First-principles data

formula; symmetry; case; method; remark; result; expt.
NiVO4; #13; under uniaxial strain of -1.5% in the [010] direction; HSE06; -; largest local magnetic moment (spin contribution) 0.923 Bohr magnetons; -
LiCrS2; #164; -; TASK; not the ground state; largest local magnetic moment (spin contribution) 3.005 Bohr magnetons; ordered moment = 2.26 μB (for Cr, powder neutron diffraction)
alpha-TeVO4; P21/c; -; PBEsol; -; largest local magnetic moment (spin contribution) 0.984 Bohr magnetons; -
paramelaconite (Cu4O3); -; -2.4% (110) biaxial strain; HSE06; -; largest local magnetic moment (spin contribution) 0.723 Bohr magnetons; unstrained Cu4O3 (I41/amd): ordered moment = 0.46 μB (single crystal, for Cu, single-crystal neutron diffraction)
OsTlCl6; R-3m; -; HSE06; -; largest local magnetic moment (spin contribution) 2.105 Bohr magnetons; -
MnAl2PbO6; R3; -; vdW-DF-cx; not the ground state; largest local magnetic moment (spin contribution) 2.681 Bohr magnetons; -
VPtS4; #8; spin-parallel state; HSE06+D3(BJ); -; largest local magnetic moment (spin contribution) 1.218 Bohr magnetons; -
Ag2MnTeO6; R3; -; r²SCAN; -; "largest local magnetic moment (spin contribution) 2.852 Bohr magnetons; median of the optical transition energies 4.766 eV"; -
RbNaIrF6; #149; -; HISS; -; largest local magnetic moment (spin contribution) 0.659 Bohr magnetons; -
SrCrO2; #123; -; vdW-DF2; -; largest local magnetic moment (spin contribution) 3.113 Bohr magnetons; -
TlNiGaF6; #149; -; optB88-vdW; -; largest local magnetic moment (spin contribution) 1.682 Bohr magnetons; -
MgV2O4; #141; 2.5 GPa; CAM-B3LYP; -; largest local magnetic moment (spin contribution) 1.805 Bohr magnetons; MgV2O4 (I41/amd) at ambient pressure: ordered moment = 0.7 μB (for V, neutron diffraction)